First-principles data

- rhombohedral MgHg₃ZnTe₅ (R3m), uniaxial [112̄0] strain of +1.2%: HISS volume 33.3 Å³ per atom
- hexagonal lanthanum disilicide (P6/mmm): PET-OMat-S (machine-learned potential) volume 21.6 Å³ per atom
- cubic Ca₆SnO₈ (Fm3̄m), external pressure of 1.5 GPa: hybrid DFT (HSE06) volume 14.3 Å³ per atom
- tetragonal Y₃Pt₂Ga (P4/mmm): DFT (r2SCAN) volume 21.8 Å³ per atom
- rhombohedral Hf₂B (R3m): HISS volume 16.3 Å³ per atom
- YMoSi (P4/nmm): DFT (r2SCAN) volume 19.5 Å³ per atom
- trigonal HfZr₂S₂Se₄ (P3m1): r2SCAN+D3(BJ) volume 24.5 Å³ per atom
- tetragonal LaPd₄Ag₂ (I4/mmm): DFT (r2SCAN) volume 18.2 Å³ per atom
- trigonal RbGaBiH (P3m1): hybrid DFT (HSE06) volume 28.1 Å³ per atom
- Ga3Al2BAs6 (P3m1), -0.8% biaxial strain in the (0001) plane: PET-OMAD-S (machine-learned potential) volume 21.0 Å³ per atom
- orthorhombic NiPSe (Pmn2₁): HISS volume 15.5 Å³ per atom
- trigonal CsLiZnF₆ (P312): r2SCAN+SOC volume 16.4 Å³ per atom
- tetragonal HfZr₄Ag (P4/mmm): DFT (r2SCAN) volume 22.1 Å³ per atom
- pyrophyllite dehydroxylate (Al₂Si₄O₁₁): r2SCAN+D3(BJ) volume 12.8 Å³ per atom [expt.: volume = 13.02 Å³/atom (diffraction)]
- tetragonal Ba₂CoAuN (P4/mmm), external pressure of 1.5 GPa: DFT (PBEsol) volume 22.0 Å³ per atom
- trigonal TeSbBr (P3m1): r2SCAN+D4 volume 33.5 Å³ per atom
- monoclinic Lu₂BiSbO₈ (C2): revPBE0+SOC volume 12.5 Å³ per atom
- B1 zinc oxide, uniaxial [001] strain of -0.5%: AM05 volume 9.6 Å³ per atom [expt.: unstrained ZnO (P63mc): volume = 11.90 Å³/atom (293 K, diffraction)]
- tetragonal germanium disulfide (P4₂/nmc): r2SCAN+rVV10 volume 22.1 Å³ per atom [expt.: GeS2 (I-42d): volume = 22.88 Å³/atom (diffraction)]
- Sr2Mn3As2O2 (I-4m2): DFT (PBEsol) volume 16.2 Å³ per atom
- chalcopyrite InGaP₂: GFN1-xTB (tight binding) volume 24.1 Å³ per atom
- trigonal HfMoS₃Te (P3m1), biaxially strained by +1.6% in the (0001) plane: rVV10 volume 22.8 Å³ per atom
- cubic CuPdP (F4̄3m): HSE12s volume 14.6 Å³ per atom
- cubic Cs₆OTe₂ (Fm3̄m): LAK volume 43.9 Å³ per atom